DFT results

compound & space group & case & method & remark & result & expt. \\
\hline
Pb3SeSnTe3 & R3m, no. 160 & - & PBEsol+SOC & doubtful: the gap is so narrow that the bands may be crossed or inverted & calculated E_gap 0.06 eV & - \\
manganese aluminum & P4/mmm, no. 123 & - & PBEsol & - & lowest zone-center optical phonon frequency (negative if imaginary) 339.3 cm-1 & - \\
ordered CaHf0.5Zr0.5P2 & P2/m, no. 10 & on the lattice of Sr2HfZrP4 & PBEsol+SOC & - & density of states within about 0.2 eV of the Fermi energy 0.149 states/eV per atom & - \\
PdSe2 & P21/c & - & optB88-vdW & - & lowest zone-center optical phonon frequency (negative if imaginary) 58.82 cm-1 & - \\
B2CoFe2 & P2/m, no. 10 & - & HSE06 & - & V/N 9.1 Å^3/atom & - \\
stannite Cu2ZnGeS4 & I-42m & +2.4% uniaxial strain along [001] & HSE06 & - & calculated E_g^dir 1.702 eV; strain energy 2.078 meV/atom; uniaxial tensile stress (negative in compression) 1.500 GPa & unstrained Cu2ZnGeS4 (stannite, I-42m): band gap = 2.25 eV (300 K, direct) \\
Cd5STe4 & R3m & +0.8% uniaxial strain along [1-100] & PBEsol & - & strain energy 0.261 meV/atom; uniaxial tensile stress (negative in compression) 0.327 GPa & - \\
AlCTaZr & P-6m2, no. 187 & - & WC & doubtful: it includes the strain energy of another functional's geometry & enthalpy of formation -0.66 eV per atom & - \\
Ta2CrTiMn2 & C2/m & - & PBEsol & - & B_0 227 GPa & - \\
AgCuIn & I4mm, no. 107 & - & r²SCAN & doubtful: it relaxed to a cell whose proportions differ from the given one's by over 8%; without LO-TO splitting & ω_max(Γ) 146 cm-1 & - \\
BiLiSn & R-3m, no. 166 & - & mBEEF & - & enthalpy of formation -0.18 eV per atom & - \\
In2TaTi & P4/mmm, no. 123 & - & MACE-MPA-0 (machine-learned potential) & - & B_0 127 GPa & - \\
Ag2BaPt3 & P6/mmm, no. 191 & - & HSE06 & - & lowest zone-center optical phonon frequency (negative if imaginary) 18.45 cm-1 & - \\
AuBa2N & R-3m, no. 166 & - & EV93 & - & average electron effective mass 0.30 m₀ & - \\
Al9Ti2Y & P-3m1, no. 164 & - & r²SCAN & - & density of states within about 0.4 eV of the Fermi energy 0.432 states/eV per atom; isotropic shear modulus μ (Hill approximation) 70.93 GPa; VRH-averaged elastic modulus E 172.9 GPa; highest Gamma-point phonon wavenumber of the calculated cell 367.1 cm-1; energy of mixing ΔE_mix (reference states: YAl3 and TiAl3, both in space group Pm-3m) 29.74 meV/atom; Poisson's ratio from the Hill-averaged bulk and shear moduli 0.219 & - \\
AuBr3 & R-3m & - & PBEsol & - & V/N 29.4 Å^3/atom & AuBr3 (P21/c): volume = 30.66 Å³/atom (diffraction) \\
tI16-B2CO & - & at 5 GPa & SCAN0 & - & calculated E_gap 5.31 eV & - \\
Ga2La6NO & Fm-3m, no. 225 & - & PET-OMAD-S (machine-learned potential) & - & B_0 65 GPa & - \\
Al5P2As2Sb & R3m & - & r²SCAN & - & V/N 23.1 Å^3/atom & - \\
Al5CoPt & Cm, no. 8 & - & MACE-MPA-0 (machine-learned potential) & - & isotropic shear modulus μ (Hill approximation) 40.22 GPa; VRH-averaged elastic modulus E 108.4 GPa; Poisson's ratio from the Hill-averaged bulk and shear moduli 0.347; aggregate compressional wave velocity V_P 5.198 km/s; transverse sound velocity v_t of the polycrystalline aggregate 2.513 km/s; Debye temperature derived from elastic moduli 345.0 K & - \\
CaZrSe2 & P63/mmc & - & r²SCAN & - & V/N 22.7 Å^3/atom & - \\
B2EuIr3 & P6/mmm, no. 191 & - & PBEsol & - & V/N 13.3 Å^3/atom & - \\
Ba3OSSe3Si & Cm, no. 8 & - & r²SCAN+D3(BJ)-ATM & doubtful & directionally averaged hole effective mass (harmonic mean) 0.781 m₀ & - \\
CHf2S & R3m, no. 160 & - & PBEsol & - & C44 158.5 GPa; Drude plasma energy ħω_p averaged over directions 1.675 eV; bare in-plane plasma frequency ω_p,ab 1.821 eV; Drude plasma frequency for light polarized along c 1.335 eV; directionally averaged resistivity–mean free path product 80.68 10⁻¹⁶ Ω m²; basal-plane ρλ 68.23 10⁻¹⁶ Ω m² & - \\